Computed values

B3PW91 gives Zn substituting for Cd in CdHg3S4 [Pmn21] (1 in 4) a computed maximum gap around the Fermi energy of 1.305 eV and a computed occupied-unoccupied gap of 1.305 eV.

r2SCAN+D3(BJ)-ATM predicts that a C-on-N substitution (CN) (next to 4 Sc) in AlScN$_2$ [R3m] (1 in every 16 substituted) has a computed maximum gap around the Fermi energy of 2.225 eV and a computed occupied-unoccupied gap of 0.000 eV.

HSE03 predicts that a Sr-on-La substitution (SrLa) in rhombohedral lanthanum gallate (1 in every 8 substituted) has a computed maximum gap around the Fermi energy of 5.065 eV, a computed occupied-unoccupied gap of 0.000 eV and a largest on-site spin moment of 0.062 μ_B. Measurements on undoped LaGaO3 (orthorhombic perovskite, Pnma) find a band gap of 4.4 eV.

r2SCAN+rVV10 predicts that an Ag-on-Cu substitution (AgCu) in Cd$_2$Cu$_2$Ba$_2$S$_5$ [C2/m] (1 in every 6 substituted) has a computed maximum gap around the Fermi energy of 1.419 eV and a computed occupied-unoccupied gap of 1.419 eV. When undoped Cd2Cu2Ba2S5 (C2/m) is measured, the band gap is 2.21 eV (UV-vis diffuse reflectance).

HSE06 predicts that Bi substituting for Zn in Hg3ZnS2Se2 [Cmm2] (1 in 4) has a computed maximum gap around the Fermi energy of 1.011 eV and a computed occupied-unoccupied gap of 0.000 eV.

HSE06 predicts that a neutral Ga vacancy defect (VGa) (site 1 of 3) in Ga$_5$InP$_6$ [P$\bar{4}$m2] (24-atom supercell) has a computed maximum gap around the Fermi energy of 1.837 eV and a computed occupied-unoccupied gap of 0.000 eV.

HSE06 gives Ge substituting for Cu in stannite Cu2ZnSiTe4 [I-42m] (1 in 10) a computed maximum gap around the Fermi energy of 0.814 eV and a computed occupied-unoccupied gap of 0.000 eV. As measured, undoped Cu2ZnSiTe4 (stannite, I-42m) has a band gap of 1.47 eV (300 K, direct).

HSE06 predicts that a Li-on-Hg substitution (LiHg) (next to 2 Se and 2 Te) in HgCdSeTe [P2] (1 in every 6 substituted) has a computed maximum gap around the Fermi energy of 0.769 eV and a computed occupied-unoccupied gap of 0.000 eV.

DD-RSH-CAM gives a neutral Te interstitial in WMo3S7Te [Pm] (24-atom cell) (remark: doubtful: the cells may differ in a second way, such as a distortion that only some of them made, so their differences needn't come from the stated change) a computed maximum gap around the Fermi energy of 0.783 eV and a computed occupied-unoccupied gap of 0.783 eV.

r2SCAN+rVV10 gives a P-on-O substitution (PO) (site 2 of 3) in Au$_3$ScO$_6$ [P$\bar{1}$] (with 5.56% phosphorus) a computed maximum gap around the Fermi energy of 0.574 eV and a computed occupied-unoccupied gap of 0.574 eV.

evGW@r2SCAN gives a neutral Te vacancy defect (VTe) in Hg$_4$S$_2$SeTe [I$\bar{4}$2m] (32-atom supercell) (remark: doubtful) a computed maximum gap around the Fermi energy of 0.480 eV and a computed occupied-unoccupied gap of 0.480 eV.

HSE06 gives a Hg-on-Cd substitution (HgCd) (site 2 of 3) in Cd$_7$MgS$_8$ [P3m1] (1 in every 14 substituted) a computed maximum gap around the Fermi energy of 2.284 eV and a computed occupied-unoccupied gap of 2.284 eV.